{"compound": "ordered Sn₁.₅Si₁.₅N₄", "space_group": "C2, No. 5", "method": "HSE06 hybrid DFT", "theoretical widest gap near the Fermi level [eV]": 2.669, "theoretical gap between filled and empty levels [eV]": 2.669}
{"compound": "ordered In₀.₈₇₅Al₀.₁₂₅P", "space_group": "Fmm2, No. 42", "system": "neutral Liᵢ center, calculated in a cell of 32 atoms", "method": "DFT (PBEsol)", "theoretical widest gap near the Fermi level [eV]": 0.859, "theoretical gap between filled and empty levels [eV]": 0.000}
{"compound": "m-lanthanum orthovanadate", "system": "Ti(V) center, on 1 of 4 sublattice sites", "expt.": "LaVO4 (P21/c): optical gap 3.4 eV (roughly, from a Tauc plot that assumes an indirect gap, at room temperature, by diffuse reflectance, on a polycrystal)", "method": "DD-r2SCANH", "remark": "doubtful", "theoretical widest gap near the Fermi level [eV]": 3.527}
{"compound": "ordered InTe₀.₂₅S₀.₇₅", "space_group": "Pm, No. 6", "method": "HSE06 hybrid DFT", "theoretical widest gap near the Fermi level [eV]": 2.000, "theoretical gap between filled and empty levels [eV]": 2.000}
{"compound": "CdZn2Te3", "space_group": "C2221", "method": "revPBE0", "theoretical widest gap near the Fermi level [eV]": 2.737, "theoretical gap between filled and empty levels [eV]": 2.737}
{"compound": "AlGeO₅Y", "space_group": "Pbam, No. 55", "system": "Pb(Al) center, on 1 of 4 sublattice sites", "method": "DFT (PBEsol)", "theoretical widest gap near the Fermi level [eV]": 2.109, "theoretical gap between filled and empty levels [eV]": 0.000}
{"compound": "AlGa₂In₅N₈", "space_group": "P3m1, No. 156", "method": "DSH", "theoretical widest gap near the Fermi level [eV]": 1.371, "theoretical gap between filled and empty levels [eV]": 1.371}
{"compound": "AuBa₂O₆Sc", "space_group": "Fm-3m, No. 225", "system": "S(O) center, on 1 of 24 sublattice sites", "method": "HISS", "theoretical widest gap near the Fermi level [eV]": 2.875, "theoretical gap between filled and empty levels [eV]": 2.875}